{"compound": "KFe2S3", "space_group": "Cmcm", "method": "PBEsol", "remark": "doubtful", "lattice constant a [Å]": 8.526, "b-axis length [Å]": 10.70, "c-axis lattice parameter [Å]": 5.086, "experiment": "a = 9.047, b = 11.005, c = 5.422 Å (powder, on the paper's own axes)"}
{"compound": "ceria (CeO2)", "space_group": "Fm-3m", "method": "PBEsol", "lattice constant a [Å]": 5.398, "ρ [g/cc]": 7.269, "mean nearest-neighbour distance [Å]": 2.337, "mean Ce–neighbor distance (8 nearest neighbors) [Å]": 2.337, "experiment": "a = 5.4 Å (fluorite, powder, X-ray diffraction), density 7.13 g/cm³ (298 K)"}
{"compound": "Zn6Se3TeS2", "space_group": "P2", "system": "N substituting for Se (site 1 of 2), 1 in 6", "method": "r2SCAN", "lattice constant a [Å]": 6.843, "b-axis length [Å]": 3.798, "c-axis lattice parameter [Å]": 8.955, "average of the 4 shortest interatomic distances from the doping site [Å]": 1.984, "relative change in mean atomic volume [%]": -5.295}
{"compound": "Cu₂CeGe₂", "space_group": "I4/mmm", "method": "PBE", "lattice constant a [Å]": 4.163, "c-axis lattice parameter [Å]": 10.22, "experiment": "a = 4.17, c = 10.2 Å (X-ray powder diffraction)"}
{"compound": "GeSi₅", "space_group": "P2/m", "system": "point defect As_Ge, 1 in 4", "method": "PBEsol", "lattice constant a [Å]": 6.691, "b-axis length [Å]": 3.864, "c-axis lattice parameter [Å]": 9.451, "average of the 4 shortest interatomic distances from the doping site [Å]": 2.450, "relative change in mean atomic volume [%]": -0.330}
{"compound": "γ-InSe", "space_group": "R3m", "method": "PBE+D3(BJ)", "lattice constant a [Å]": 4.037, "c-axis lattice parameter [Å]": 24.91, "ρ [g/cc]": 5.492, "mean nearest-neighbour distance [Å]": 2.661, "mean layer spacing [Å]": 8.302, "experiment": "a = 4.001 Å (γ, single crystal), density 5.53 g/cm³ (rhombohedral)"}
{"compound": "SnGe₂S₃Se₃", "space_group": "P31m", "method": "PBE+D3(BJ)", "lattice constant a [Å]": 6.222, "c-axis lattice parameter [Å]": 5.910, "ρ [g/cc]": 5.003, "mean nearest-neighbour distance [Å]": 2.509, "mean layer spacing [Å]": 5.910}
{"compound": "ordered Sn₀.₅Ge₀.₅O₂", "space_group": "P2/c", "system": "point defect Cl_O (next to 1 Ge and 2 Sn), 1 in 16", "method": "r2SCAN", "lattice constant a [Å]": 4.680, "b-axis length [Å]": 5.685, "c-axis lattice parameter [Å]": 5.075, "average of the 3 shortest interatomic distances from the doping site [Å]": 2.364, "relative change in mean atomic volume [%]": 7.671}
{"compound": "InSb₃SeTe₅", "space_group": "Pm", "method": "PBE+D3(BJ)", "lattice constant a [Å]": 7.276, "b-axis length [Å]": 4.228, "c-axis lattice parameter [Å]": 10.01, "ρ [g/cc]": 6.621, "mean nearest-neighbour distance [Å]": 2.954, "β angle of the conventional unit cell [deg]": 102.9}
{"compound": "gamma-molybdenum monocarbide", "space_group": "P6̄m2", "method": "PBE", "lattice constant a [Å]": 2.918, "c-axis lattice parameter [Å]": 2.826, "ρ [g/cc]": 8.603, "mean nearest-neighbour distance [Å]": 2.199, "minimum distance between any two atoms [Å]": 2.199, "experiment": "a = 2.893 Å (simple hexagonal), density 8.7 g/cm³ (γ, hexagonal)"}
{"compound": "PtSTe", "space_group": "P3m1", "system": "point defect Cl_Te, 1 in 9", "method": "PBEsol", "lattice constant a [Å]": 3.806, "c-axis lattice parameter [Å]": 4.822, "average of the 3 shortest interatomic distances from the doping site [Å]": 2.518, "relative change in mean atomic volume [%]": -0.075}
{"compound": "ordered Ta₀.₇₅Nb₀.₂₅C", "space_group": "I4/mmm", "method": "r2SCAN", "lattice constant a [Å]": 4.467, "c-axis lattice parameter [Å]": 8.956}
{"compound": "In", "space_group": "I4/mmm", "system": "Cd substituting for In, 1 in 27", "method": "r2SCAN", "lattice constant a [Å]": 3.414, "c-axis lattice parameter [Å]": 4.470, "average of the 12 shortest interatomic distances from the doping site [Å]": 3.305, "relative change in mean atomic volume [%]": -0.550}
{"compound": "mohite (dicopper tin trisulfide)", "method": "PBEsol", "lattice constant a [Å]": 6.589, "b-axis length [Å]": 11.41, "c-axis lattice parameter [Å]": 6.612, "ρ [g/cc]": 4.854, "mean nearest-neighbour distance [Å]": 2.292, "β angle of the conventional unit cell [deg]": 109.7, "experiment": "a = 6.66, b = 11.54, c = 6.66 Å (powder, XRD, on the paper's own axes), density 4.708 g/cm³ (monoclinic, single crystal, X-ray density)"}
{"compound": "half-Heusler ZrCoSb", "space_group": "F-43m", "method": "r2SCAN", "lattice constant a [Å]": 6.066, "ρ [g/cc]": 8.093, "mean nearest-neighbour distance [Å]": 2.627, "mean Zr–neighbor distance (4 nearest neighbors) [Å]": 2.627, "experiment": "a = 6.068 Å (half-Heusler)"}
{"compound": "InLi₃", "space_group": "I4/mmm", "method": "PBE", "lattice constant a [Å]": 4.215, "c-axis lattice parameter [Å]": 8.337, "ρ [g/cc]": 3.041, "mean nearest-neighbour distance [Å]": 2.964, "minimum distance between any two atoms [Å]": 2.964}
{"compound": "aluminum nitride (AlN)", "system": "film with its surfaces parallel to the (110) planes, about 11 Å thick", "method": "PBEsol", "lattice constant a [Å]": 3.095, "b-axis length [Å]": 4.378, "mean nearest-neighbour distance [Å]": 1.856, "out-of-plane distance between the outermost atoms [Å]": 9.277}
{"compound": "barium tritelluride (BaTe₃)", "space_group": "P4̄2₁m", "method": "PBEsol", "lattice constant a [Å]": 7.893, "c-axis lattice parameter [Å]": 4.241, "ρ [g/cc]": 6.538, "mean nearest-neighbour distance [Å]": 3.128, "minimum distance between any two atoms [Å]": 2.983, "experiment": "a = 7.915, c = 4.43 Å"}
{"compound": "Zr₂CO", "space_group": "R3̄m", "method": "PBE", "lattice constant a [Å]": 3.287, "c-axis lattice parameter [Å]": 16.33, "ρ [g/cc]": 6.862, "mean nearest-neighbour distance [Å]": 2.305, "minimum distance between any two atoms [Å]": 2.272}
{"compound": "silver oxide (Ag₂O)", "space_group": "P4₂/nnm", "system": "under -1.6% of biaxial strain in the (001) plane", "method": "PBE", "lattice constant a [Å]": 4.739, "c-axis lattice parameter [Å]": 4.944}
{"compound": "alumina (Al₂O₃)", "space_group": "R3̄", "method": "LDA", "lattice constant a [Å]": 4.783, "c-axis lattice parameter [Å]": 13.31}
{"compound": "LiSiNO", "space_group": "Pca21", "system": "Cd substituting for Li, 1 in 8", "method": "PBE", "lattice constant a [Å]": 5.301, "b-axis length [Å]": 6.594, "c-axis lattice parameter [Å]": 4.832, "average of the 3 shortest interatomic distances from the doping site [Å]": 2.322, "relative change in mean atomic volume [%]": 5.088}
{"compound": "Zn2CoGaN", "space_group": "P4/mmm", "method": "PBE", "lattice constant a [Å]": 4.268, "c-axis lattice parameter [Å]": 3.688, "ρ [g/cc]": 6.758, "mean nearest-neighbour distance [Å]": 2.155, "mean Zn–neighbor distance (2 nearest neighbors) [Å]": 2.134}
{"compound": "hexagonal close-packed aluminum", "method": "PBEsol", "lattice constant a [Å]": 2.844, "c-axis lattice parameter [Å]": 4.675, "ρ [g/cc]": 2.737, "mean nearest-neighbour distance [Å]": 2.844, "minimum distance between any two atoms [Å]": 2.844, "experiment": "Al (fcc, Fm-3m): density 2.7 g/cm³"}
{"compound": "CoYSrO₄", "space_group": "I4mm", "system": "point defect Ca_Sr, 1 in 5", "method": "PBEsol", "lattice constant a [Å]": 3.688, "c-axis lattice parameter [Å]": 11.82, "average of the 9 shortest interatomic distances from the doping site [Å]": 2.552, "relative change in mean atomic volume [%]": -0.942}
{"compound": "hafnium diboride (HfB₂)", "space_group": "P3̄m1", "method": "r2SCAN", "lattice constant a [Å]": 3.137, "c-axis lattice parameter [Å]": 3.479}
{"compound": "SnZrSe₄", "space_group": "P2/m", "system": "point defect P_Se (next to 2 Sn and 1 Zr), 1 in 16", "method": "PBE+D3(BJ)", "lattice constant a [Å]": 5.885, "b-axis length [Å]": 3.774, "c-axis lattice parameter [Å]": 6.733, "average of the 3 shortest interatomic distances from the doping site [Å]": 2.607, "relative change in mean atomic volume [%]": -1.031}
{"compound": "cotunnite-type SnCl2", "space_group": "Pnma", "method": "rev-vdW-DF2", "lattice constant a [Å]": 7.713, "b-axis length [Å]": 4.385, "c-axis lattice parameter [Å]": 9.198, "experiment": "a = 7.793, b = 4.43, c = 9.207 Å (diffraction, on the paper's own axes)"}
{"compound": "Sn3N4", "space_group": "P31c", "system": "Ga substituting for Sn (site 1 of 2), 1 in 12", "method": "PBEsol", "lattice constant a [Å]": 9.070, "c-axis lattice parameter [Å]": 6.537, "average of the 4 shortest interatomic distances from the doping site [Å]": 1.929, "relative change in mean atomic volume [%]": -1.669}
{"compound": "ordered In₀.₅Al₀.₅P₀.₅Sb₀.₅", "space_group": "P3m1", "method": "PBE", "lattice constant a [Å]": 4.254, "c-axis lattice parameter [Å]": 7.135, "ρ [g/cc]": 4.374, "mean nearest-neighbour distance [Å]": 2.585, "minimum distance between any two atoms [Å]": 2.534}
{"compound": "VCoSi", "space_group": "F-43m", "method": "r2SCAN", "lattice constant a [Å]": 5.381}
{"compound": "Ga₃AsSb₂", "space_group": "Cmc2₁", "method": "PBEsol", "lattice constant a [Å]": 4.209, "b-axis length [Å]": 21.79, "c-axis lattice parameter [Å]": 6.924, "ρ [g/cc]": 5.519, "mean nearest-neighbour distance [Å]": 2.519, "minimum distance between any two atoms [Å]": 2.449}